rhombohedral Rh₄O₃ in #155
functional: r²SCAN
formation energy: -0.57 eV/atom

triclinic FeIn₂Se₃S in #1
functional: r²SCAN+rVV10
magnetic moment: 0.00 μB/atom

cubic ReMn₃C in #221
functional: r²SCAN
formation energy: 0.16 eV/atom

cubic BaTcO₃ in #221
functional: r²SCAN
density: 7.14 g/cm³
cohesive energy: 5.78 eV/atom

rhombohedral Ba₆SrI₁₄ in #148
functional: r²SCAN
bulk modulus: 21 GPa

HfZrCo4Si2 in P-6m2
functional: r²SCAN
largest atomic moment: 1.09 μB
magnetisation: 0.00 T
size of the spin polarisation at Fermi level: 0.00 %
lead of parallel spins over the best other order: -11 meV per magnetic atom

orthorhombic Sr₅ZnP₄ in #59, no spin
functional: r²SCAN
formation energy: -1.14 eV/atom

monoclinic GeRu₂O₇ in #14
functional: r²SCAN+rVV10
formation energy: -1.31 eV/atom

triclinic VSiF₇ in #1
functional: r²SCAN+U+rVV10
remark: the magnetic order is undecided
largest atomic moment: 1.54 μB
magnetisation: 0.19 T
lead of parallel spins over the best other order: 0.0 meV per magnetic atom

BaNiTiO4 in P1
functional: r²SCAN+U
formation energy: -2.76 eV/atom

hexagonal SrC₃ in #194
functional: r²SCAN+rVV10
computed band gap: 0.00 eV

monoclinic VPd₃S in #9, (011) surface
functional: r²SCAN
remark: perhaps lowered by a distortion
surface energy: 0.83 J/m2

monoclinic AlPO₄ in #4
functional: r²SCAN0
volume: 15.4 Å³/atom
measured: AlPO4 (P3221): volume = 12.88 Å³/atom (298 K, diffraction)

monoclinic Sr₃Sc₂P₄ in #15
functional: r²SCAN
volume: 27.7 Å³/atom

(NO2)2Zr4(NO3)(PO4)2(OH)F10 in P1
functional: r²SCAN
formation energy: -2.38 eV/atom

orthorhombic BaMn₂Te₂S in #59
functional: r²SCAN+rVV10
shear modulus: 15 GPa
Young's modulus: 38 GPa

Mn6O6TeF6 in R-3, (01-12) surface
functional: r²SCAN
surface energy: 0.67 J/m2

hexagonal FeRu₄AlB₂ in #187
functional: r²SCAN
density: 8.93 g/cm³
energy above competing phases: 161 meV/atom
cohesive energy: 5.94 eV/atom
states at Fermi level: 0.48 per eV per atom

CuGaO in P21/m
functional: r²SCAN
magnetic moment: 0.00 μB/atom

tetragonal Mn₄Cu₂Ga₂N in #139
functional: r²SCAN
largest atomic moment: 3.29 μB
magnetisation: 0.04 T
size of the spin polarisation at Fermi level: 9 %
lead of parallel spins over the best other order: -71 meV per magnetic atom

Ti6Fe7Zn5 in R-3m, temperature: 600, phases: crystal
functional: r²SCAN
volume of the crystal at 600 K, by ab initio dynamics: 14.16 Å³ per atom

cubic FePdAl₂ in #221, double counting: fixed, bands: pbesol, kelvin: 600
functional: PBEsol+DMFT at 600 K with a fixed double counting
magnetic ions' share of the states at the poorer edge of the gap by DMFT, taken as 0 if there is no gap or a wide band sets it: 0.00 %

tetragonal HfHO in #115
functional: r²SCAN+rVV10
density: 11.04 g/cm³
energy above competing phases: 66 meV/atom
cohesive energy: 6.10 eV/atom
states at Fermi level: 0.14 per eV per atom

rhombohedral Mo₃PN₄ in #160
functional: r²SCAN+rVV10
volume: 10.6 Å³/atom